Simulation summary

crystal; symmetry; theory; result; experimental value
Li2TiSe2; P-3m1; DFT (r2SCAN); "largest atomic moment 1.51 μB; magnetisation 0.00 T"; -
dimanganese trioxide (Mn2O3); C2/c; r2SCAN+U; "largest atomic moment 3.29 μB; magnetisation 0.00 T; lead of parallel spins over the best other order -14.7 meV per magnetic atom"; Mn2O3 (Pbca): ordered moment = 3.3 μB (for Mn, 2 K, neutron powder diffraction)